Computed values

[DFT-PBEsol] ordered Mg0.25Cd0.75S0.5Se0.5(010) surface (Cm), t_film = 6.3 Å: IP = 5.83 eV
[HSE06@PBE] Ca2HN(11-20) surface (P-3m1), t_film = 10.4 Å: IP = 3.23 eV
[PBE+D3(BJ)] In2NP(11-20) surface (P3m1), t_film = 5.7 Å: IP = 5.18 eV
[PBE+D3(BJ)] zinc-blende AlP (F-43m), (110) surface, 9.7 Å film: IP = 5.56 eV
[DFT-PBEsol] w-BN(11-20) surface (P63mc), t_film = 10.2 Å: IP = 6.74 eV
[PBE+D3(BJ)] AsIn, slab cut parallel to the (110) plane, about 9 Å thick, with antimony in place of the outermost arsenic: IP = 4.39 eV
[DFT-HSE06] S4SnTi, two-dimensional (2D) nanosheet: IP = 7.00 eV
[DFT-r2SCAN] CaCl2 (Fm-3m), (110) surface, 9.4 Å film: IP = 6.61 eV
[DFT (LDA)] ordered Sn0.5Ge0.5Te(010) surface (Cm), t_film = 4.3 Å: IP = 4.57 eV
[PBE+D3] CMgSSn(11-20) surface (R3m), t_film = 5.7 Å: IP = 3.50 eV
[DFT-PBEsol] ordered Mg0.75Zn0.25O(110) surface (P4/mmm), t_film = 4.2 Å: IP = 4.91 eV
[DFT (LDA)] S2W (P63/mmc), two-dimensional (2D) nanosheet, 5-layer stack: IP = 5.30 eV [measured: S2W (R3m): ionisation energy 5.74 eV (film, 1 layer)]